Simulation summary

With DFT-r2SCAN, we obtain for In2HfO5 (Pnma) a compression modulus of 161 GPa. Calculations on juangodoyite Na2Cu(CO3)2 with r2SCAN+U yield a compression modulus of 53 GPa. With DFT-r2SCAN, we obtain for V7Pd (#139) a compression modulus of 203 GPa. With DFT-r2SCAN, we obtain for Tl3TaS4 (I-43m) a compression modulus of 24 GPa. As measured, Zn2V2O7 (C2/c) has a bulk modulus of 58 GPa (powder, synchrotron XRD under pressure). With r2SCAN+D4, we obtain for α-Zn2V2O7 a compression modulus of 62 GPa. Calculations on Sc2GeO5 (#38) with DFT-r2SCAN yield a compression modulus of 169 GPa. With r2SCAN+U, we obtain for Li4Ni(AsO4)2 (#14) a compression modulus of 53 GPa. With r2SCAN+U, we obtain for MgNiO2 (#123) a compression modulus of 189 GPa. With DFT-r2SCAN, we obtain for Gd4Si3 (#220) a compression modulus of 68 GPa. Calculations on Sc2GeP (#141) with DFT-r2SCAN yield a compression modulus of 88 GPa. Calculations on ScFeC2 (#129) with DFT-r2SCAN yield a compression modulus of 178 GPa. Calculations on GdScO3 (#185) with DFT-r2SCAN yield a compression modulus of 158 GPa. With r2SCAN+rVV10, we obtain for SrHBr (P4/nmm) a compression modulus of 39 GPa. Calculations on W2Co3P (P63/mmc) with DFT-r2SCAN yield a compression modulus of 322 GPa. With DFT-r2SCAN, we obtain for Ta3MnFe8 (#160) a compression modulus of 188 GPa. Calculations on La2GaP (#63) with DFT-r2SCAN yield a compression modulus of 62 GPa. Calculations on KUO3 (Pm-3m) with r2SCAN+U yield a compression modulus of 146 GPa. Calculations on Zr4CN (Imma) with DFT-PBEsol yield a compression modulus of 140 GPa. With DFT-PBEsol, we obtain for Ho5NiPb3 (#193) a compression modulus of 67 GPa. Calculations on Ge8Te7Se (R3m) with r2SCAN+rVV10 yield a compression modulus of 37 GPa. With DFT-r2SCAN, we obtain for Nb3P (#86) a compression modulus of 204 GPa. With DFT-r2SCAN, we obtain for Mo3Re2C (P4132) a compression modulus of 327 GPa. Calculations on Ti2AsTe2 (#166) with DFT-r2SCAN yield a compression modulus of 32 GPa. With r2SCAN+U, we obtain for Li4Ni3Ti5O16 (#8) a compression modulus of 147 GPa. Calculations on Ba3Fe2WO9 (#186) with r2SCAN+U yield a compression modulus of 129 GPa. Calculations on Tl2Cu2SnTe4 (#42) with r2SCAN+rVV10 yield a compression modulus of 33 GPa. Calculations on YNiC2 (#38) with DFT-PBEsol yield a compression modulus of 172 GPa. Calculations on TeSe5 (C2) with DFT-r2SCAN yield a compression modulus of 14 GPa. Calculations on La3Si6N11 (#100) with DFT-r2SCAN yield a compression modulus of 163 GPa. Calculations on RbSbF6 (#148) with r2SCAN+rVV10 yield a compression modulus of 23 GPa. With DFT-r2SCAN, we obtain for TlZnGaO4 (#160) a compression modulus of 165 GPa. With DFT-r2SCAN, we obtain for YAuIn (P-62m) a compression modulus of 93 GPa.